| Crystal | Space group | Case | Theory | Result | observed |
|---|---|---|---|---|---|
| orthorhombic Ni3 Pd1 | #47 | - | r2SCAN | magnetization M 0.68 μB per atom | Ni0.75Pd0.25 (alloy, Fm-3m): saturation moment per atom = 0.59 μB |
| HfCoNiSi2 | I-4m2 | neutral Ni-on-Co antisite, 25-atom cell, from the pure elements | PBEsol | ΔEf -0.08 eV | - |
| Li5Bi | R32 | (10-10) surface, 4.5 Å film | PBE | average nearest-neighbor distance 2.776 Å; z_max − z_min of the slab's atomic positions 4.738 Å; min. internuclear distance 2.675 Å | - |
| TaN (tantalum nitride) | - | (10-10)-oriented slab, approx. thickness 7 Å, Ru instead of the outermost Ta | revPBE | average DOS within approximately ±0.2 eV of the Fermi level 0.421 states/eV per atom | - |